compound & symmetry & functional & result & experimental value \\
\hline
Y6Sc2Mg & P4_2/mnm, #136 & r²SCAN & yttrium 4d density of states at the Fermi energy per eV per yttrium atom 0.91; scandium 3d density of states at the Fermi energy per eV per scandium atom 0.94 & - \\
YCu6O8Cl & Fm-3m & r²SCAN & avg. spin mag. moment per Cu (own + induced) 0.58 μB & - \\
PdCu6Sn & P-6m2 & r²SCAN & Pd 4d electron count per atom (filled states) 9.5; EF-referenced center of mass of the occupied Pd 4d partial DOS -2.87 eV; Cu 3d electron count per atom (filled states) 9.8; EF-referenced center of mass of the occupied Cu 3d partial DOS -3.06 eV; Sn 5s electron count per atom (filled states) 1.5; EF-referenced center of mass of the occupied Sn 5s partial DOS -8.18 eV & - \\
Ba4CaZr5O15 & P4/m & r²SCAN & ρ_calc 5.82 g/cm³ & - \\
YScGa6 & P4/mmm, #123 & r²SCAN & ε1 at 633 nm -12; imaginary part of the relative permittivity at 633 nm 36 & - \\
KFeTiS3 & Cmcm, #63 & r²SCAN & closest Fe–S contact distance 2.25 angstrom; closest Ti–S contact distance 2.50 angstrom; closest K–S contact distance 3.15 angstrom & - \\
C10H8BrNO2 & P-1, #2 & r2SCAN+rVV10 & CBM effective mass 4.80 m_0 & - \\
C6H13N3O2S & P-1 & r2SCAN+rVV10 & mean Bader basin volume V_Bader of C 8.4 Å³; mean Bader basin volume V_Bader of H 5.6 Å³; mean Bader basin volume V_Bader of O 17.8 Å³; mean Bader basin volume V_Bader of N 14.3 Å³; mean Bader basin volume V_Bader of S 15.0 Å³ & - \\
Y2Rh2Ge & C2/c & r²SCAN & Y 4d electron count per atom (filled states) 1.9; EF-referenced center of mass of the occupied Y 4d partial DOS -2.50 eV; Rh 4d electron count per atom (filled states) 8.4; EF-referenced center of mass of the occupied Rh 4d partial DOS -2.64 eV; Ge 4s electron count per atom (filled states) 1.4; EF-referenced center of mass of the occupied Ge 4s partial DOS -9.30 eV & - \\
NbCuGe & I4/mmm, #139 & r²SCAN & shear modulus G 85.9 GPa; Young's modulus 222 GPa; negative ratio of transverse to axial strain 0.29; ρ_calc 8.60 g/cm³; modulus of hydrostatic compression 178 GPa; A^U 0.51 & - \\
OsCl6 & P-31m & HSE & calculated Eg (one spin channel) 1.25 eV & - \\
Ra2MnZn2As2O2 & I4/mmm, #139 & r²SCAN & heat of formation -1.46 eV atom⁻¹ & - \\
Cu6Au3Ge & P21/m & r²SCAN & copper 3d density of states at the Fermi energy per eV per copper atom 0.096; gold 5d density of states at the Fermi energy per eV per gold atom 0.080; germanium 4s density of states at the Fermi energy per eV per germanium atom 0.092; germanium 4p density of states at the Fermi energy per eV per germanium atom 0.38 & - \\
Sc2AgAu2 & P4/mbm & r²SCAN & plasma frequency 4.10 eV; √⟨v_F²⟩ 4.85 ×10⁵ m/s; ρ0λ product 15.3 ×10⁻¹⁶ Ω m²; minimum plasma frequency 3.73 eV; ωp,max 4.75 eV; product of resistivity and electron mean free path along the most favourable axis 13.0 ×10⁻¹⁶ Ω m² & - \\
NdRhH6 & R-3m, #166 & r²SCAN & closest Rh–H contact distance 1.64 angstrom; closest Nd–H contact distance 2.52 angstrom & - \\
Pb2CdSnCl8 & P2/m, #10 & r2SCAN+rVV10 & CBM effective mass 0.78 m_0 & - \\
FeC6N6H4 & P2_1/c, #14 & r2SCAN+rVV10 & closest N–H contact distance 1.03 angstrom; closest C–N contact distance 1.16 angstrom; closest Fe–C contact distance 1.86 angstrom & - \\
SrCr2O4 & Pnma, #62 & r2SCAN+U & V/N 11.0 Å3/atom & SrCr2O4 (Pmmn): volume 12.51 Å³/atom (diffraction) \\
Ti12In3Al & P4/mmm, #123 & r²SCAN & Al 3p electron count per atom (filled states) 2.7; EF-referenced center of mass of the occupied Al 3p partial DOS -2.38 eV & - \\
LiPaSe2 & R-3m & r²SCAN & calculated band gap with SOC 0.00 eV & - \\
SrCu4F12 & Im-3, #204 & r²SCAN & g(EF) 0.080 per eV per atom & - \\
BaAu2AlSe4 & I222, #23 & r2SCAN+rVV10 & spectral position of the reflectivity minimum 630 nm; reflectivity at the dip wavelength 19 % & - \\
EuSn2P2 & R-3m, #166 & r2SCAN+rVV10 & mean Bader basin volume V_Bader of Eu 19.9 Å³; mean Bader basin volume V_Bader of Sn 24.5 Å³; mean Bader basin volume V_Bader of P 27.7 Å³ & - \\
Cs2Hg3Ge2S8 & P-1, #2 & r2SCAN+rVV10 & effective electron mass along a direction 3° from [010] 0.24 m_0; conduction-band effective mass 24° off the bc-plane normal 0.41 m_0; electron effective mass at 9° from [10−1] 0.60 m_0 & - \\